Computed values

At the DFT (r2SCAN) level, BaCdSn3 [I4mm] shows an elastic shear modulus of 13 GPa and a Young's modulus E of 36 GPa.

At the r²SCAN+rVV10 level, Pb31VSe32 [Pm-3m] (remark: the magnetic order is undecided) shows a max. atomic moment of 2.66 Bohr magnetons, a saturation magnetic polarisation Js of 0.02 T and a lowest energy among non-FM spin configurations, referenced to FM of -1 meV per magnetic atom.

According to hybrid DFT (HSE06), Zn4SeS3 [P-43m] has a bulk modulus calculated with the HSE06 hybrid functional of 71 GPa, a shear modulus calculated with the HSE06 hybrid functional of 33 GPa and a Young's modulus E from the HSE06 hybrid functional of 86 GPa.

At the r²SCAN+rVV10 level, neutral V_Cu in YCuTe2 [P3m1] (Cu-rich) shows an energy of formation of -0.15 eV.

According to hybrid DFT (HSE06), Cu2HgSnS4 [I-42m] has a theoretical band gap of 0.69 eV. Experiment gives Cu2HgSnS4 (I-42m) a band gap of 0.83 eV (powder, UV/Vis/NIR diffuse reflectance).

At the DFT (r2SCAN) level, Nb3Mo3SnSi [R3] shows an incompressibility of 213 GPa.

According to DFT-PBEsol, Cu7Ge [Fm-3m] has a total magnetic moment per atom of 0.00 μB per atom.

According to r²SCAN+rVV10, NdIrIn2 [Cmcm] has a volume per atom of 22.4 Å³ per atom.

At the DFT (r2SCAN) level, Ba2Ti3O8 [C2/m] shows a high-frequency dielectric constant ε∞ (r2SCAN) of 4.48.

According to DFT (r2SCAN), Heusler Pd2ZrIn has a density ρ of 9.75 g cm⁻³, a formation energy ΔEcp relative to the most competing phases of -28 meV atom⁻¹, an E_coh of 4.82 eV/atom and a DOS at EF of 0.66 per eV per atom.

According to DFT (r2SCAN), Sr2TaO3N [Immm] has a density ρ of 6.76 g cm⁻³, a formation energy ΔEcp relative to the most competing phases of 46 meV atom⁻¹ and an E_coh of 6.30 eV/atom.

According to the study of adsorption in the RPA (on RPBE's orbitals and structures), a (001)-oriented Ti6C3O2 surface [C2/m] has a ΔE_RPA(top − best non-top site) for CO of 0.22 eV.

At the DFT (r2SCAN) level, Nb4AlGeC2 [P-6m2] shows a density ρ of 7.11 g cm⁻³, a formation energy ΔEcp relative to the most competing phases of 46 meV atom⁻¹, an E_coh of 6.64 eV/atom and a DOS at EF of 0.30 per eV per atom.

At the r²SCAN+rVV10 level, CuHg2AlSe4 [I-42m] shows an incompressibility of 62 GPa.

At the hybrid DFT (HSE06) level, Nb3AlC2 [P63/mmc] shows a theoretical band gap of 0.00 eV.

According to DFT (r2SCAN), Fe5Co6Ga [Immm] has a density ρ of 8.47 g cm⁻³, a formation energy ΔEcp relative to the most competing phases of 0 meV atom⁻¹, an E_coh of 4.78 eV/atom and a DOS at EF of 0.18 per eV per atom.

At the r²SCAN+D4 level, YInSe3 [R3m] shows a layer exfoliation energy of 20.8 meV/Å² and a non-dispersion part of the exfoliation energy of 11.16 meV/Å².

At the hybrid DFT (HSE06) level, CuHg2GaS4 [Cm] shows a theoretical band gap of 0.69 eV.

According to r²SCAN+rVV10, the (001) surface of CaAgZn [C2/m] has a surface energy per unit area of 0.82 J/m^2.

At the vdW-DF3-opt2 level, PmHO [R-3m] shows a ΔHf of -2.31 eV/atom.

At the r²SCAN+rVV10 level, pyrite-type MgTe2 [Pa-3] shows a density ρ of 5.31 g cm⁻³, a formation energy ΔEcp relative to the most competing phases of -27 meV atom⁻¹ and an E_coh of 2.97 eV/atom.

At the r²SCANh level, Ga4SiO8 [C2/m] shows a theoretical band gap of 4.44 eV.

At the DFT (r2SCAN) level, a (11-20)-oriented Zr3Cu4Ge2 surface [P-62m] (remark: on the Zr2Cu side of (11−20), with the saddle 0.63 eV below the gas) shows a NH3 dissociation barrier starting from the gas-phase molecule at the r2SCAN level of 0.00 eV.

According to DFT (r2SCAN), SnGeTe2 [Pm] has a formation energy E_f of the most favorable swap defect between two different elements of -0.06 eV.

At the DFT-PBEsol level, C15 HfNi2 [Fd-3m] shows a density ρ of 12.32 g cm⁻³, a formation energy ΔEcp relative to the most competing phases of 33 meV atom⁻¹ and a DOS at EF of 0.65 per eV per atom.

At the DFT (r2SCAN) level, rocksaline MgMoN2 shows an area-weighted mean surface energy from the Wulff construction of 2.702 J/m^2, a largest {hkl} Wulff area fraction of 37 %, a Wulff shape flatness of 1.01, an equilibrium crystal shape (ECS) elongation of 1, a sphericity (Wulff construction) of 0.95 and a nanoparticle formation energy (size 5 nm) of -0.861 eV/atom.

According to DFT (r2SCAN), Ca3Ga2O6 [P21/c] has an area-weighted mean surface energy from the Wulff construction of 1.00 J/m^2, a largest {hkl} Wulff area fraction of 22 %, a Wulff shape flatness of 1.243, an equilibrium crystal shape (ECS) elongation of 1, a sphericity (Wulff construction) of 0.93 and a nanoparticle formation energy (size 5 nm) of -2.554 eV/atom.

According to DFT (r2SCAN), the (100) surface of La3SbI3 [I4132] has a H2 adsorption energy ΔE_ads in the molecular state from r2SCAN of -0.20 eV.

At the the study of a defect (r²SCAN+rVV10, against HSE06's band edges) level, interstitial Ag in BiSb3Te6 [R-3m] shows an E_f(defect) at EF = (EV + EC)/2 for the most favorable chemical potentials of 0.54 eV and an interstitial formation energy at mid-gap (elemental reference) of 0.54 eV.

According to DFT (r2SCAN), B2 NdZn (remark: 4f levels left out) has a theoretical band gap of 0.00 eV.

At the r²SCAN+rVV10 level, MgGa2SnN4 [I-42m] shows a ΔHf of -0.59 eV/atom.

At the DFT (r2SCAN) level, the (211) surface of Sr2CuN2 [I4/mmm] shows a surface energy per unit area of 0.82 J/m^2.